First-principles data

compound, space group, system, lab value, functional, calculated energy gap [eV]
Zr2PtIr3Si4, P-4m2, -, -, SCAN, 0.00
Au4Ag4Ge, I4/mmm, -, -, OFR2, 0.00
ZnPd₂Mg₃, Cmmm, -, -, r²SCAN, 0.00
Rh₃CoP₄S₄, R3, -, -, HSE, 2.15
RhIrZrMg, P4̄2m, -, -, GGA-PBEsol, 0.00
1T-palladium diselenide, P3̄m1, "+2% uniaxial strain along [1-100], other dimensions held", "unstrained PdSe2 (Pbca): band gap = 0.4 eV (powder, resistivity)", LDA, 0.00
CuGaS2, F-43m, -, "CuGaS2 (chalcopyrite, I-42d): band gap = 2.43 eV (300 K)", HSE, 0.00
C15 V₂Ta, Fd3̄m, -, "band gap = 0 eV (C-15, a metal, no gap)", HSE, 0.00